First-principles data

When trigonal LuF3 (lutetium fluoride) (P-3m1, No. 164) ([0001] axis strained uniaxially by -3.6%) is calculated with HSE06@PBE, the calculated smallest direct gap is 10.05 eV.
When PrN (Fm-3m) is calculated with GGA-PBEsol, the volume is 15.4 Å³ per atom. When it is measured, the volume is 17.07 Å³/atom (diffraction).
When orthorhombic Ta3VO10 (tantalum vanadium oxide) (Amm2, No. 38) is calculated with GGA-PBE (remark: doubtful: the cell's symmetry or starting geometry may have kept it from a lower structure), the mean electron mass is 1.38 electron masses.
When LiPd2Pb (Fm-3m) is calculated with GGA-PBEsol, the density of states within about 0.2 eV of the Fermi level is 0.424 states/eV per atom, the mean Fermi velocity is 7.928 10⁵ m/s, the elastic constant C11 is 104.6 GPa, the elastic constant C12 is 111.7 GPa and the elastic constant C44 is 44.51 GPa.
We ran GGA-PBE on Ba3BPO3 (P63/mmc) (+2% biaxial strain in the (0001) plane, other dimensions held) and found that its energy relative to the unstrained cell is 7.675 meV/atom and its mean in-plane stress, positive in tension is 2.504 GPa.
When monoclinic Cd2CuGeO4 (Cm, No. 8) (constrained to the Mg2CuGeO4 lattice) is calculated with DFT-LDA (remark: doubtful: a control may not isolate what it is meant to, or may not be quite as described), the density of states within about 0.2 eV of the Fermi level is 0.097 states/eV per atom.
When trigonal BGaNP (P3m1, No. 156) (pressure: 15 GPa) is calculated with PBE0@PBE, the calculated smallest direct gap is 2.283 eV.
When monoclinic WFe2B3 (tungsten iron boride) (C2/m, No. 12) is calculated with r2SCAN meta-GGA (remark: doubtful: it includes the strain energy of another functional's geometry), the energy of formation is -0.23 eV per atom.
When hcp Cu (ε_biax = +0.8% in the (0001) plane) is calculated with MEAM (force field) (remark: without LO-TO splitting), the top optical phonon is 219 cm⁻¹.
We ran HSE06@PBE on CsY2CAs (P4mm) and found that its calculated smallest direct gap is 1.361 eV.
We ran GGA-PBE on ScFe5 (P6/mmm) (at 4 GPa) and found that its density of states within about 0.2 eV of the Fermi level is 0.901 states/eV per atom, its spin polarisation near the Fermi level is 10.38 % and its largest spin moment on one atom is 1.946 μB.
We ran PBE+U on Ba2SrCr3O9 (P1) and found that its volume is 13.3 Å³ per atom.
We ran MACE-MPA-0 (machine-learned potential) on LaFeNi4 (P-6m2) and found that its volume is 14.7 Å³ per atom.
When monoclinic intermetallic NbTiGa6 (C2/m, No. 12) is calculated with GGA-PBE, the energy of formation is -0.34 eV per atom.
When SrAl2TiO6 (Imm2) is calculated with MACE-MPA-0 (machine-learned potential) (remark: without LO-TO splitting), the top optical phonon is 796 cm⁻¹.
When Tl2O3 (R-3c) is calculated with SevenNet-0 (machine-learned potential), the shear modulus (Hill average) is 29.73 GPa, the Young's modulus (Hill average) is 81.60 GPa, the elastic constant C11 is 172.9 GPa, the elastic constant C12 is 109.8 GPa, the elastic constant C13 is 77.16 GPa and the elastic constant C33 is 119.9 GPa.
When tetragonal Y2ScInN4 (yttrium scandium indium nitride) (I4/mmm, No. 139) is calculated with WC, the mean electron mass is 0.11 electron masses.
We ran GGA-PBEsol on tetragonal AuBiZr2O6 (gold bismuth zirconium oxide) (P4/mmm, No. 123) (pressure: 1.5 GPa) and found that its calculated band gap is 0.00 eV.
We ran GGA-PBE on hexagonal AgRu3Si2 (silver ruthenium silicide) (P6/mmm, No. 191) (remark: doubtful: it includes the strain energy of another functional's geometry) and found that its energy of formation is 0.13 eV per atom.
When orthorhombic intermetallic Mn3Co3Sn2 (Amm2, No. 38) is calculated with GGA-PBEsol, the density of states within about 0.2 eV of the Fermi level is 1.116 states/eV per atom, the spin polarisation near the Fermi level is -36.71 % and the largest spin moment on one atom is 2.454 μB.
When rhombohedral ScInO3 (scandium indium oxide) (R3c, No. 161) (ε_biax = -0.5% in the (10-10) plane) is calculated with MACE-MPA-0 (machine-learned potential), the volume is 12.6 Å³ per atom.
When monoclinic CNTaW (Cm, No. 8) ([010] axis strained uniaxially by +4.5%) is calculated with GGA-PBEsol, the volume is 10.8 Å³ per atom.
When monoclinic BaSb2 (barium antimonide) (P21/m, No. 11) is calculated with GGA-PBEsol, the lattice constant a is 5.179 Å, the lattice constant b is 4.385 Å, the lattice constant c is 9.121 Å, the density is 6.237 g/cm³, the mean distance to the nearest neighbour is 3.106 Å and the β of the conventional cell is 101.8 °.
We ran GGA-PBE on cubic ordered Ga0.5Al0.5As (F-43m, No. 216) and found that its density is 4.303 g/cm³, its mean distance to the nearest neighbour is 2.487 Å and its lattice constant a is 11.50 Å.
When orthorhombic ordered Cd0.5Zn0.5F2 (Cmmm, No. 65) is calculated with HSE06 hybrid DFT, the calculated band gap is 5.26 eV.
We ran SCAN on trigonal ordered Cd0.5Zn0.5Te (P3m1, No. 156) and found that its calculated band gap is 1.00 eV.
When Ta4S3Se5 (Pm) is calculated with optB88-vdW (remark: doubtful: it includes the strain energy of another functional's geometry), the energy of formation is -1.00 eV per atom.
We ran r2SCAN meta-GGA on orthorhombic GeN2Zn (Ima2, No. 46) (pressure: 10 GPa) and found that its density of states within about 0.2 eV of the Fermi level is 0.068 states/eV per atom.
When monoclinic HfN8PbSi4 (Pm, No. 6) (constrained to the HfGeSi4N8 lattice) is calculated with HSE06 hybrid DFT, the calculated band gap is 2.50 eV.
When tetragonal BaCuFS (P4/nmm, No. 129) is calculated with DFT-LDA, the volume is 17.8 Å³ per atom.
When tetragonal Li2YInO4 (lithium yttrium indium oxide) (I-4m2, No. 119) is calculated with GGA-PBEsol, the static permittivity is 37.7.
We ran GGA-PBE on BaS (F-43m) and found that its energy of formation is -1.88 eV per atom. Measurements on BaS (Fm-3m) find a formation enthalpy of -111.1 kcal/mol (alternative value).